First-principles data

Calculations on trigonal Nb2Co4Al3 in P-3m1, #164 with hybrid DFT (HSE06) (remark: doubtful) yield a volume per atom of 13.7 Å^3/atom.
Calculations on rhombohedral Pb7Se6Te in R3m, #160 with MACE-MPA-0 (machine-learned potential) yield a volume per atom of 40.2 Å^3/atom.
Calculations on monoclinic Zn3Cd2S2Te3 in Cm, #8 with Stillinger-Weber (force field) yield a volume per atom of 26.7 Å^3/atom.
Calculations on monoclinic Pb4ZnSeTe4 in Cm, #8 with DFT-PBEsol yield a volume per atom of 30.9 Å^3/atom.
With DFT-PBEsol, we obtain for tetragonal NbRu2Ni in P4/mmm, #123 a volume per atom of 13.5 Å^3/atom.
With hybrid DFT (HSE06), we obtain for tetragonal Ir4Hg3Si in I4/mmm, #139 a volume per atom of 15.9 Å^3/atom.
With r2SCAN+rVV10, we obtain for tetragonal Nb8Cr in I4/mmm, #139 a volume per atom of 17.2 Å^3/atom.
With optB88-vdW, we obtain for BaPbPCl in R3m a volume per atom of 32.4 Å^3/atom.
Calculations on tetragonal LaBi in P4/mmm, #123 (1.5 GPa) with PET-OMAD-S (machine-learned potential) yield a volume per atom of 30.6 Å^3/atom.
In the lab, C4H5N2O3P (P21/c) at ambient pressure shows a volume of 10.90 Å³/atom (293 K, diffraction). Calculations on monoclinic C4H5N2O3P in P2_1/c, #14 (3 GPa) with PET-MAD-S 1.6+D3(BJ) (machine-learned potential) yield a volume per atom of 8.8 Å^3/atom.
Calculations on Pt5Se8Te2 in P3m1 with r2SCAN+rVV10 yield a volume per atom of 21.7 Å^3/atom.
With DFT (r2SCAN), we obtain for rhombohedral In3GaBAs5 in R3m, #160 a volume per atom of 24.4 Å^3/atom.